## SrFeF$_{5}$ (#8)
r2SCAN+U results
distance to the next conduction band of its spin: 0.02 eV
hole mass: 41 m_e
hole density of states mass: 21 m_e
effective density of valence states at 300 K: 2.3e+21 per cm³
distance to the next valence band of its spin: 0.69 eV

## Sc$_{3}$AuC (#140)
r2SCAN meta-GGA results
plasma frequency: 2.35 eV
rms Fermi velocity: 2.10 ×10⁵ m/s
resistivity times mean free path: 23.5 ×10⁻¹⁶ Ω m²
lowest plasma frequency: 2.14 eV
highest plasma frequency: 2.44 eV
resistivity times mean free path along best axis: 21.6 ×10⁻¹⁶ Ω m²

## HoFe2Ge2 (I4/mmm, no. 139)
r2SCAN meta-GGA results
absorption of a small sphere in water (400 to 700 nm): 18 μm²/μm³
absorption of a small sphere in water (700 to 1350 nm): 5.7 μm²/μm³

## Y$_{2}$NiIr$_{2}$ (#15)
r2SCAN meta-GGA results
field gradient Vzz (Y): 7.69 ×10²¹ V/m²
field gradient's asymmetry (Y): 0.63
field gradient Vzz (Ni): -1.34 ×10²¹ V/m²
field gradient's asymmetry (Ni): 0.99
quadrupole coupling size (Ni): 5.24 MHz
highest NQR line (Ni): 3.01 MHz

## La$_{2}$CuGa (#59)
r2SCAN meta-GGA results
plasma frequency: 2.27 eV
rms Fermi velocity: 2.93 ×10⁵ m/s
resistivity times mean free path: 31.1 ×10⁻¹⁶ Ω m²
lowest plasma frequency: 2.11 eV
highest plasma frequency: 2.48 eV
resistivity times mean free path along best axis: 28.4 ×10⁻¹⁶ Ω m²

## MgIr$_{2}$In (#225)
r2SCAN meta-GGA results
elastic constant (C11): 269 GPa
elastic constant (C12): 143 GPa
elastic constant (C44): 117 GPa

## HgI2 (Cmc21)
r2SCAN+rVV10 results
volume: 39.2 Å³ per atom
lab value: volume 40.75 Å³/atom (diffraction)

## NiAlTeO$_{6}$ (#102)
r2SCAN+U results
volume: 9.9 Å³ per atom